Task: estimate the HSE06 with spin–orbit coupling result for In0.5625Ga0.4375As/In0.1875Ga0.8125As0.625Sb0.375 on InP(001).
Answer: electron barrier from the first layer into the second 0.303 eV, hole barrier from the first layer into the second -0.353 eV, theoretical first layer's gap 0.601 eV and theoretical second layer's gap 0.552 eV

Task: estimate the DFT-r2SCAN result for HfNiAl in P6̄2m.
Answer: shear modulus 79 GPa and Young's modulus 203 GPa

Task: estimate the r2SCAN+rVV10 result for monolayer GaS on graphite.
Answer: unrelaxed work of separation 0.285 J/m², spacing 3.41 Å, work function of the contact 4.34 eV and change of vacuum level on adding the sheet 0.201 eV

Task: estimate the r2SCAN+rVV10 result for orthorhombic strontium stannate (001)/zinc-blende beryllium telluride (110).
Answer: work of separation 1.78 J/m², shortest distance across 1.47 Å and interface dipole -0.381 eV

Task: estimate the r2SCAN+rVV10 result for monolayer MoTeS stacked on monolayer W₀.₇₅Mo₀.₂₅Te₂ (remark: unreliable, as it has next to no gap).
Answer: binding energy 18.1 meV/Å², spacing 3.56 Å and interface dipole 0.226 eV

Q: What does r2SCAN+rVV10 give for hexagonal ruthenium(0001)/orthorhombic scandium(III) telluride (001) (remark: this method failed a lab check: work of separation)?
A: The work of separation is 1.83 J/m².

Q: What does r2SCAN+rVV10 with HSE06 band edges give for a cubic sodium fluoride (100)/monoclinic indium germanate (010) stack?
A: The valence offset (film less substrate) is -1.39 eV and the conduction offset (film less substrate) is 3.57 eV.

Task: estimate the r2SCAN+rVV10 result for tungsten(110)/scandium phosphate (100) (remark: this method failed a lab check: a work of adhesion's change between two substrates).
Answer: work of separation 1.07 J/m², work of adhesion (at most twice the metal's surface energy) 1.07 J/m² and contact angle 137 degrees

Q: What does DFT-r2SCAN give for WC-type TaC?
A: The volume is 11.6 Å³ per atom.
Experimentally, TaC (Fm-3m) has a volume of 11.04 Å³/atom (diffraction).

Task: estimate the r2SCAN+rVV10 result for fcc platinum(110)/hexagonal sodium peroxide (101̄0) (remark: this method failed a lab check: work of separation).
Answer: work of separation 1.84 J/m²

Q: What does r2SCAN+rVV10 give for P63/mmc Hf(10-10) on P4/nmm LiOH(001)?
A: The shortest distance across is 1.95 Å and the interface dipole is 3.33 eV.

Q: What does r2SCAN+rVV10 with HSE06 band edges give for a cubic sodium bromide (110)/tetragonal platinum(II) sulfide (101) stack?
A: The valence offset (film less substrate) is -2.42 eV and the conduction offset (film less substrate) is 1.35 eV.

Q: What does r2SCAN+rVV10 with HSE06 band edges give for a fcc platinum(111)/zinc-blende aluminum antimonide (111)A stack, lattice match 4 (remark: this method failed a lab check: a barrier's change between two metals on one substrate)?
A: The electron barrier is 1.07 eV and the hole barrier is 0.483 eV.
Experimentally, Pt on AlSb has a Schottky barrier for holes of 0.58 eV (p-type).

Q: What does r2SCAN+rVV10 give for Fm-3m Ag(110) on R-3 Mo3Te4(01-12)?
A: The work of separation is 1.05 J/m², the shortest distance across is 2.71 Å and the contact potential is -1.03 eV.

Task: estimate the r2SCAN+rVV10 with HSE06 band edges result for a rock-salt neodymium nitride (100)/cubic lanthanum nitride (100) stack (remark: 4f levels left out).
Answer: valence offset (film less substrate) -0.153 eV and conduction offset (film less substrate) -0.300 eV

Q: What does r2SCAN+rVV10 with HSE06 band edges give for Pca21 ZrO2(210) on Immm CsS(011)?
A: The valence offset (film less substrate) is -2.38 eV and the conduction offset (film less substrate) is 0.418 eV.